Computed values

Q: What does PBE give for monoclinic CoPt3GeSi3 (Pm, #6) (P = 4 GPa)?
A: The lattice constant a is 5.475 Å, the lattice constant b is 3.533 Å, the lattice constant c is 5.967 Å, the density is 11.53 g/cm³, the mean distance to the nearest neighbour is 2.389 Å and the shortest distance from Pt to its first shell of neighbours is 2.412 Å.

Q: What does PBEsol give for tetragonal LiNbO3 (P4mm, #99)?
A: The volume is 12 Å³/atom.
In experiments on LiNbO3 (R3c), the volume is 10.62 Å³/atom (diffraction).

Q: What does HSE06 give for rhombohedral MnSnSe3 (R3, #146) (uniaxial strain ∥ [0001]: +1%)?
A: The largest spin moment on one atom is 4.400 μB.

Q: What does PET-OMat-S (machine-learned potential) give for tetragonal ordered Sn0.125Si0.875 (P-4m2, #115) (in the GeSi7 lattice)?
A: The bulk modulus is 100 GPa.

Task: estimate the PBEsol result for Mn2Ni4CdSi (R-3m).
Answer: density 8.342 g/cm³, mean distance to the nearest neighbour 2.383 Å, lattice constant a 4.062 Å, lattice constant c 20.28 Å and mean distance from the Cd site to its 14 nearest neighbours 2.728 Å

Q: What does rSCAN give for cubic Ac2ZnSn (Fm-3m, #225) (+0.5% biaxial strain parallel to (001))?
A: The density of states within about 0.2 eV of the Fermi level is 0.797 states/eV per atom and the mean Fermi velocity is 3.976 10⁵ m/s.

Task: estimate the HSE06@PBE result for rhombohedral GaInO3 (R-3, #148).
Answer: calculated smallest direct gap 3.535 eV
Experimentally, GaInO3 (β-Ga2O3 type, C2/m) has a band gap of 3.3 eV (approximate).

Task: estimate the r2SCAN result for PbZnSe2 (I4/mcm) (on the lattice of PbZnTe2).
Answer: mean distance to the nearest neighbour 2.803 Å and mean distance from the Se site to its 2 nearest neighbours 2.575 Å

Q: What does PBE give for tetragonal CrFeHgZn (P4mm, #99) (P = 2 GPa) (remark: not the ground state)?
A: The density of states within about 0.2 eV of the Fermi level is 0.685 states/eV per atom, the mean Fermi velocity is 2.508 10⁵ m/s, the spin polarisation near the Fermi level is -44.04 % and the largest spin moment on one atom is 3.584 μB.

Task: estimate the r2SCAN result for trigonal AlBN2 (P3m1, #156).
Answer: calculated band gap 4.9 eV

Q: What does PBE give for trigonal BaCd2CSe (P3m1, #156) (-1% biaxial strain parallel to (0001))?
A: The energy relative to the unstrained cell is 1.431 meV/atom and the mean in-plane stress, positive in tension is -0.910 GPa.

Task: estimate the LDA result for Ti2SeS (Imm2) (-1.5% biaxial strain in the (100) plane).
Answer: volume 15 Å³/atom

Task: estimate the LDA result for tetragonal SMoO6 (P4212, #90).
Answer: hole mass (harmonic mean over directions) 0.441 m_e

Task: estimate the PBE result for cubic PbSrHfTiO6 (F-43m, #216) (in the BaSrHfTiO6 lattice).
Answer: lowest optical phonon at the zone centre (negative if imaginary) -110.8 cm⁻¹ and mean electronic relative permittivity 6.299

Task: estimate the PBE result for hexagonal AlN (P63/mmc, #194) (uniaxial strain ∥ [11-20]: +0.75%).
Answer: lowest optical phonon at the zone centre (negative if imaginary) 169.3 cm⁻¹

Q: What does PBE give for monoclinic Bi2TiWO8 (C2, #5)?
A: The volume is 13 Å³/atom.